{"compound": "Mg2La2Cu2Si3Ge", "space_group": "C2, no. 5", "system": "on the lattice of Mg2La2Ag2Si3Ge", "method": "vdW-DF2", "density of states within about 0.2 eV of the Fermi level [states/eV per atom]": 0.519}
{"compound": "VTaAl6", "space_group": "P4/mmm, no. 123", "method": "DFT-HSE06", "calculated band gap [eV]": 0.00}
{"compound": "zinc oxide (ZnO)", "space_group": "P3m1, no. 156", "system": "-2.4% biaxial strain in the (0001) plane", "method": "DFT-r2SCAN", "volume [Å³/atom]": 11.5, "measured": "unstrained ZnO (P63mc): volume = 11.80 Å³/atom (diffraction)"}
{"compound": "In3GaP3Bi", "space_group": "Cm, no. 8", "method": "MACE-MPA-0 (machine-learned potential)", "shear modulus (Hill average) [GPa]": 18.04, "Young's modulus (Hill average) [GPa]": 48.45, "Poisson's ratio (Hill average)": 0.343, "longitudinal speed of sound in a polycrystal [km/s]": 3.762, "transverse speed of sound in a polycrystal [km/s]": 1.841, "elastic Debye temperature [K]": 202.9}
{"compound": "SrLa2InN", "space_group": "P4/mmm, no. 123", "method": "r2SCAN+SOC", "volume [Å³/atom]": 27.7}
{"compound": "NbPtAl2", "space_group": "P4/mmm, no. 123", "system": "-1.5% uniaxial strain along [001]", "method": "DFT (LDA)", "density of states within about 0.2 eV of the Fermi level [states/eV per atom]": 0.498, "mean Fermi velocity [10⁵ m/s]": 4.134}
{"compound": "Ba2Fe2OSe2F2", "space_group": "I4/mmm, no. 139", "method": "DFT-PBEsol", "magnetic moment [μB/atom]": 0.88}
{"compound": "Cs2SeI4", "space_group": "I4/mmm, no. 139", "system": "on the lattice of Cs2TeI4", "method": "HISS", "lowest optical phonon at the zone centre (negative if imaginary) [cm⁻¹]": 19.21}
{"compound": "CsNaOsO4", "space_group": "I-4, no. 82", "system": "-1.5% biaxial strain in the (100) plane, other dimensions held", "method": "DFT-HSE06", "calculated band gap [eV]": 2.56}
{"compound": "GaAl3P2Sb2", "space_group": "Cm, no. 8", "method": "DFT-PBEsol", "remark": "doubtful", "hole mass (harmonic mean over directions) [m_e]": 0.201}
{"compound": "Ca2CdH6", "space_group": "Fm-3m, no. 225", "method": "DFT-r2SCAN", "volume [Å³/atom]": 11.2}
{"compound": "Ba2Al", "space_group": "I4/mmm, no. 139", "method": "DFT-PBEsol", "remark": "without LO-TO splitting", "highest zone-center phonon [cm-1]": 173}
{"compound": "W2Ni6Mg3Zn", "space_group": "I4mm, no. 107", "method": "MACE-MPA-0 (machine-learned potential)", "shear modulus (Hill average) [GPa]": 56.90, "Young's modulus (Hill average) [GPa]": 146.9, "highest zone-centre vibration of the computed cell [cm⁻¹]": 332.6, "energy of mixing from WNi3Zn2 and WNi3Mg2 in the P4/mmm structure [meV/atom]": -4.175, "Poisson's ratio (Hill average)": 0.291, "longitudinal speed of sound in a polycrystal [km/s]": 4.682}
{"compound": "CdSn2Se2Te", "space_group": "P3m1", "system": "+1.5% biaxial strain in the (0001) plane", "method": "r2SCAN-L", "energy relative to the unstrained cell [meV/atom]": 2.859, "mean in-plane stress, positive in tension [GPa]": 1.031}
{"compound": "LiRhS2", "space_group": "R-3m, no. 166", "method": "PET-MAD-S 1.6 (machine-learned potential)", "volume [Å³/atom]": 15.9}
{"compound": "Ba3GeO", "space_group": "Pm-3m, no. 221", "method": "WC", "calculated band gap [eV]": 0.00, "measured": "Ba3GeO (orthorhombic inverse perovskite, Pnma): band gap = 0.58 eV (ceramic, 300 K, diffuse reflectance)"}
{"compound": "Al2PAs", "space_group": "Pmc21", "system": "at 2 GPa", "method": "DFT-PBEsol", "remark": "without LO-TO splitting", "highest zone-center phonon [cm-1]": 437}
{"compound": "ZnHg3Te4", "space_group": "R3m, no. 160", "method": "DFT-r2SCAN", "remark": "without LO-TO splitting", "highest zone-center phonon [cm-1]": 176}
{"compound": "Bi2InSe4Cl", "space_group": "C2/m", "method": "PET-MAD-S 1.6 (machine-learned potential)", "remark": "doubtful: it relaxed to a cell whose proportions differ from the given one's by over 8%", "formation energy [eV/atom]": -0.64}
{"compound": "NaBaLaBr6", "space_group": "P3, no. 143", "method": "r2SCAN+D3(BJ)", "calculated band gap [eV]": 3.59}
{"compound": "Ca2CdSO6", "space_group": "R-3", "method": "RPA@r2SCAN", "formation energy [eV/atom]": -1.97}
{"compound": "RhAuSn2", "space_group": "P-3m1", "system": "on the lattice of NiAuSn2", "method": "rMS-RPBEl", "density of states within about 0.2 eV of the Fermi level [states/eV per atom]": 0.381, "mean Fermi velocity [10⁵ m/s]": 9.337}
{"compound": "potassium tellurate (K2TeO4)", "space_group": "I4/mmm, no. 139", "method": "DFT-HSE06", "elastic constant C13 [GPa]": 26.22, "elastic constant C33 [GPa]": 93.49, "elastic constant C44 [GPa]": 21.94, "Poisson's ratio (Hill average)": 0.240, "longitudinal speed of sound in a polycrystal [km/s]": 5.547, "transverse speed of sound in a polycrystal [km/s]": 3.242}
{"compound": "Fr2LuInI6", "space_group": "Fm-3m", "method": "DFT (LDA)", "remark": "doubtful: it includes the strain energy of another functional's geometry", "formation energy [eV/atom]": -1.48}
{"compound": "VIr", "space_group": "C2/m, no. 12", "method": "AM05", "density of states within about 0.4 eV of the Fermi level [states/eV per atom]": 1.074}
{"compound": "AuSnBi", "space_group": "F-43m, no. 216", "method": "DFT-r2SCAN", "density of states within about 0.2 eV of the Fermi level [states/eV per atom]": 0.372, "mean Fermi velocity [10⁵ m/s]": 7.409, "elastic constant C11 [GPa]": 97.17, "elastic constant C12 [GPa]": 57.88, "elastic constant C44 [GPa]": -0.80}
{"compound": "ScGaAlN3", "space_group": "P3m1, no. 156", "system": "-1% uniaxial strain along [1-100]", "method": "OFR2", "energy relative to the unstrained cell [meV/atom]": 1.265, "uniaxial stress, positive in tension [GPa]": -4.045}
{"compound": "MgCd2Zn2O5", "space_group": "R3m, no. 160", "system": "-1% biaxial strain in the (10-10) plane", "method": "DFT-r2SCAN", "volume [Å³/atom]": 13.3}
{"compound": "GaAl2P3", "space_group": "P3m1, no. 156", "system": "-2.4% uniaxial strain along [0001]", "method": "WC", "calculated smallest direct gap [eV]": 1.735}
{"compound": "V4Cr", "space_group": "R-3m, no. 166", "system": "+1.5% shear strain between [11-20] and [0001]", "method": "DFT (LDA)", "density of states within about 0.2 eV of the Fermi level [states/eV per atom]": 1.394}
{"compound": "Al4PAs3", "space_group": "R3m, no. 160", "method": "DFT-r2SCAN", "lattice constant a [Å]": 3.977, "lattice constant c [Å]": 38.97, "density [g/cm³]": 3.393, "mean distance to the nearest neighbour [Å]": 2.422, "shortest distance from As to its first shell of neighbours [Å]": 2.444, "longest distance from As to its first shell of neighbours [Å]": 2.457}
{"compound": "NiAs-type titanium monosulfide", "system": "-2.4% uniaxial strain along [1-100]", "method": "DFT-r2SCAN", "lowest optical phonon at the zone centre (negative if imaginary) [cm⁻¹]": 242.4}